DFT results

| Formula | Space group | Case | Functional | V/N [Å3/atom] | experiment |
|---|---|---|---|---|---|
| MgSiO3 post-perovskite | Cmcm | - | r²SCAN | 8.1 | MgSiO3 (Pbca): volume 10.42 Å³/atom (diffraction) |
| CaLaBiTe | R3m | - | LDA | 32.5 | - |
| tetragonal intermetallic Zr2Ag3 | #129 | (100)-plane biaxial strain: +2% | HSE06 | 19.6 | - |
| Ni2In-type calcium fluoride | - | - | PBEsol | 12.0 | CaF2 (Fm-3m): volume 13.59 Å³/atom (diffraction) |
| Ta3W5 | Cmmm | - | r²SCAN | 16.5 | - |
| cubic intermetallic MgLaScCd | #216 | - | LDA | 24.6 | - |
| tetragonal intermetallic TaPt2Ag | #123 | - | HSE06 | 16.3 | - |
| tetragonal copper silicide (Cu4Si) | #87 | uniaxial [001] strain of +2.25% | PET-MAD-S 1.6 (machine-learned potential) | 11.6 | - |
| PbTi2O5 | C2 | - | MACE-MPA-0 (machine-learned potential) | 12.8 | - |
| monoclinic ordered Ga0.5Al0.5P | #11 | - | r2SCAN-L | 20.7 | - |
| monoclinic calcium lanthanum palladium arsenide (CaLaPd2As2) | #12 | - | r²SCAN | 21.9 | - |
| cubic intermetallic YPdAg4 | #216 | - | HSE06 | 19.2 | - |
| Rb2Ba2AsSb | P4mm | - | r²SCAN | 47.7 | - |
| trigonal PbLaSbO6 | #149 | under 20 GPa | PBEsol | 13.0 | - |
| cubic intermetallic PdAl2 | #225 | - | r2SCAN-L | 17.2 | - |
| Li3SbO4 | P-43n | - | PBEsol | 11.0 | Li3SbO4 (P2/c): volume 9.49 Å³/atom (293 K, diffraction) |